Simulation summary

Formula; Space group; System; expt.; Functional; Remark; Result
HfO2: polar orthorhombic HfO2 with 1 H added, in charge state +1, structure f5f99b; -; -; -; our DFT code (PBEsol); -; E_rel (start = 0) -0.73 eV
C5LuU2Zr2; R-3m; -; -; r²SCAN; -; atomic volume 14.5 Å^3/atom
Hf3Cu3Sn3Sb; R3c; -; -; r²SCAN; -; formation energy from the elements -0.22 eV/atom
Ba2KNbO5; I4/mcm; -; -; r²SCAN; -; "crystallographic density D_x 4.82 g/cm³; E_hull (compound itself excluded from the hull) 94 meV per atom; cohesive energy 5.62 eV/atom"
BrCl4Na5; I4/mmm; -; -; r²SCAN; -; "crystallographic density D_x 2.44 g/cm³; E_hull (compound itself excluded from the hull) 7 meV per atom; cohesive energy 3.22 eV/atom"
C in Al44Ga2In2N48 at +2% strain; -; -; -; VASP (PBEsol, Makov-Payne); -; "(+/−) level depth 0.512 eV; correlation energy U of the defect center 0.151 eV"
Mg2PdAg; P4/mmm; (102) surface; -; r2SCAN+rVV10; -; vacuum work function 4.13 eV
AgBaSb; P4/nmm; -; AgBaSb (P63/mmc): volume 30.99 Å³/atom (diffraction); r2SCAN+rVV10; -; atomic volume 30.8 Å^3/atom
Si: silicon with 1 As and 3 Si added, in charge state +2, structure 74e868; -; -; -; our DFT code (PBEsol); -; E_rel (start = 0) -0.96 eV
Li4TiS4; I-42m; -; -; r2SCAN+rVV10; -; formation energy from the elements -1.49 eV/atom
RbSrPd4; F-43m; (110) surface; -; LDA; -; specific surface energy 1.14 J m-2
AlDy2Ni2; Immm; H_i; -; r²SCAN; 4f moments left out; "H binding energy (one added atom) 0.43 eV; relaxation volume Ω_rel of an interstitial hydrogen atom 3.7 Å³; change in total magnetization of the cell upon insertion of one H atom 0.00 μ_B"